crystal; symmetry; system; theory; remark; result; experimental value
RbIrTe2; P63/mmc; -; MACE-MPA-0+D3(BJ) (machine-learned potential); -; "shear modulus (Hill average) 24.53 GPa; Young's modulus (Hill average) 63.40 GPa; elastic constant C11 96.24 GPa; elastic constant C12 40.88 GPa; elastic constant C13 31.70 GPa; elastic constant C33 66.76 GPa"; -
In5NAs3Sb; R3m; -; GGA-PBEsol; -; formation energy 0.0 eV/atom; -
Fe5Sn; Cmmm; -; GGA-PBEsol; -; volume 12 Å³/atom; -
In5PSb4; R3m; -; r²SCAN; -; "lattice constant a 4.547 Å; lattice constant c 55.73 Å; density 5.453 g/cm³; mean distance to the nearest neighbour 2.750 Å"; -
Ru3RhSn8; P422; +1% equibiaxial strain in (100); GGA-PBEsol; -; volume 20 Å³/atom; -
NbCoSi; P-62m; -; AM05; doubtful: the average over energy may be far from the value at the Fermi level itself, and can even change the other way; density of states within about 0.2 eV of the Fermi level 0.853 states/eV per atom; -
CsRbCa2Sb2; P4mm; -; MS0; -; volume 43 Å³/atom; -
KCuCl2; R-3m; +1% biaxial strain in the (0001) plane; GGA-PBEsol; -; calculated band gap 3.1 eV; -
stannite copper zinc tin selenide; -; -2% equibiaxial strain in (110); PET-OMAD-S (machine-learned potential); without LO-TO splitting; highest zone-center phonon 230 cm-1; unstrained Cu2ZnSnSe4 (I-4): highest zone-centre phonon = 236 cm⁻¹ (powder, Raman)
Ca3Cu2; Immm; -; HISS; doubtful: it relaxed to a cell whose proportions differ from the given one's by over 8%; volume 29 Å³/atom; -
NaMg2AlS4; I-42m; -; HSE06; -; calculated smallest direct gap 4.556 eV; -
Cs2GaScO4; P2/m; -; MACE-MPA-0 (machine-learned potential); -; lowest optical phonon at the zone centre (negative if imaginary) -51.87 cm⁻¹; -
Fe2Sb2O7; C2/m; in the Fe2As2O7 lattice; r²SCAN; doubtful: it relaxed to a cell whose proportions differ from the given one's by over 8%; "density of states within about 0.4 eV of the Fermi level 0.269 states/eV per atom; spin polarisation near the Fermi level -85.26 %; largest spin moment on one atom 3.550 μB"; -
TaSi4C5; P3m1; -; HSE06; -; formation energy -0.1 eV/atom; -
Rb2I2BrCl; Cm; -; r²SCAN; -; volume 44 Å³/atom; -
MgZn2Se3; Cm; -; GGA-PBEsol; -; static dielectric constant 9; -
TiCoPtGa; I-4m2; -; HSE06; -; calculated band gap 0.0 eV; -
Al3B3As4Sb2; P3m1; -0.75% equibiaxial strain in (0001); r²SCAN; without LO-TO splitting; highest zone-center phonon 618 cm-1; -
Tl2CdZnF6; P4/mmm; -1.2% biaxial strain in the (001) plane; DD-RSH-CAM+SOC; -; calculated smallest direct gap 6.531 eV; -
Ga3NO3; R-3m; -; r²SCAN; -; volume 10 Å³/atom; -
SrAuLiSi2; I-4m2; -; GGA-PBEsol; -; formation energy -0.5 eV/atom; -
Ga2NP; R3m; +1% uniaxial strain along [1-100]; TASK; -; density of states within about 0.2 eV of the Fermi level 0.040 states/eV per atom; -
bismuth orthoniobate; C2; in the BiVO4 lattice; vdW-DF2; -; median energy of the optical transitions 7.045 eV; -
RbMgAgTe2; I-4m2; -; SCAN; -; calculated smallest direct gap 1.926 eV; -